## LiLaMn$_{2}$O$_{6}$ (Pmc2$_{1}$, #26)
PBE+U results
largest spin moment on one atom: 3.220 μB

## monoclinic YMn₆NiO₁₂ (C2/m, no. 12)
PBE+U results
largest spin moment on one atom: 4.050 μB

## MnGa2O4 (Fd-3m), -3% uniaxial strain along [110]
PBEsol results
largest spin moment on one atom: 4.325 μB
energy relative to the unstrained cell: 5.799 meV/atom
uniaxial stress, positive in tension: -5.644 GPa
measured: MnGa2O4 (spinel, Fd-3m): ordered moment = 3.6 μB (for Mn, Mn2+ on tetrahedral A sites, neutron diffraction)

## Au$_{2}$CdMnCl$_{6}$ (R3, #146)
TPSS results
largest spin moment on one atom: 4.382 μB

## AgCrSe2 (R3m), +0.5% biaxial strain in the (0001) plane
PBE+U results
largest spin moment on one atom: 3.409 μB
energy relative to the unstrained cell: 0.273 meV/atom
mean in-plane stress, positive in tension: 0.416 GPa
measured: unstrained AgCrSe2 (layered R3m, ordered Ag): ordered moment = 2.58 μB (for Cr, 1.5 K, neutron powder diffraction)

## WTi$_{3}$O$_{8}$ (Cmmm, #65)
PBE results
largest spin moment on one atom: 0.164 μB

## BiMnVO6 (P42nm)
r2SCAN results
largest spin moment on one atom: 3.420 μB

## HfZrCrN$_{3}$ (P3m1, #156), ε_[1-100] = -0.75%, uniaxial
HSE06 results
largest spin moment on one atom: 2.492 μB

## trirutile cobalt tantalate
RPBE results
largest spin moment on one atom: 2.591 μB

## SrCaHfMnO$_{6}$ (Pmmm, #47)
PBEsol results
largest spin moment on one atom: 2.643 μB

## CoNiF$_{4}$ (P2$_{1}$/c, #14), ε_[010] = -0.75%, uniaxial
PBEsol results
largest spin moment on one atom: 2.603 μB
energy relative to the unstrained cell: 0.134 meV/atom
uniaxial stress, positive in tension: -0.332 GPa

## lithium hexafluoromanganate(IV) (P-31c, #163)
PBEsol+U results
largest spin moment on one atom: 2.857 μB

## Sr2ZrRuO6 (I4/m)
HSE06 results
largest spin moment on one atom: 1.508 μB

## Rb$_{2}$MnTe$_{2}$ (Ibam, #72)
PBEsol results
largest spin moment on one atom: 4.068 μB

## manganese chromite (Fd-3m, #227)
PBEsol results
largest spin moment on one atom: 3.711 μB

## Cr$_{3}$FeCo$_{3}$B$_{7}$ (Cmcm, #63)
PBE results
largest spin moment on one atom: 1.670 μB

## KRbMn$_{2}$F$_{6}$ (Fm-3m, #225), under biaxial strain of +1.5% in the (001) plane
PBE results
largest spin moment on one atom: 4.410 μB
energy relative to the unstrained cell: 2.044 meV/atom
mean in-plane stress, positive in tension: 1.597 GPa

## NaYFe$_{6}$O$_{8}$ (R-3, #148)
r2SCAN results
largest spin moment on one atom: 3.610 μB

## cupric chloride, 2D sheet, under an in-plane biaxial strain of +1%
HSEsol results
largest spin moment on one atom: 0.603 μB

## CaVPd (Pbcm, #57)
PBE results
largest spin moment on one atom: 1.650 μB

## Rb$_{3}$MnNiO$_{4}$ (Cmcm, #63)
r2SCAN results
largest spin moment on one atom: 3.590 μB

## Cs6VSiF14 (Cmmm)
PBE+U results
largest spin moment on one atom: 0.980 μB

## LuFe2O4 (C2/m), +2% biaxial strain in the (001) plane
r2SCAN results
largest spin moment on one atom: 3.798 μB

## Mn$_{2}$Ge$_{2}$O$_{7}$ (C2/m, #12)
r2SCAN results
largest spin moment on one atom: 3.790 μB

## lithium manganese arsenate (I-4, #82)
PBEsol results
largest spin moment on one atom: 4.312 μB

## Tl$_{2}$FeO$_{2}$ (Ibam, #72)
PBE+U results
largest spin moment on one atom: 3.710 μB

## vanadium(III) oxide chloride (Pmmn, #59), (001)-plane biaxial strain: +2.25%, cell clamped out of plane
rVV10 results
largest spin moment on one atom: 1.516 μB
energy relative to the unstrained cell: 10.16 meV/atom
mean in-plane stress, positive in tension: 4.058 GPa
measured: VOCl (Pmmn): ordered moment = 1.3 μB (for V, roughly, at 2 K, by neutron diffraction, on a powder)

## monoclinic Li$_{2}$MnO$_{3}$, under 3 GPa
LDA results
largest spin moment on one atom: 2.505 μB
measured: Li2MnO3 (C2/m) at ambient pressure: ordered moment = 2.296 μB (single crystal, for Mn, 10 K, single-crystal neutron diffraction)

## TiMn$_{2}$As (I4$_{1}$/amd, #141)
PBE results
largest spin moment on one atom: 0.010 μB

## Eu2CrMnSb4 (Imm2), on the lattice of Eu2CrMnBi4
PBE results
largest spin moment on one atom: 6.782 μB

## MnIn$_{2}$O$_{4}$ (Fd-3m, #227), under biaxial strain of +1.5% in the (001) plane
PBE+U results
largest spin moment on one atom: 4.701 μB

## Mn4CrB3O10 (Cm)
r2SCAN results
largest spin moment on one atom: 4.560 μB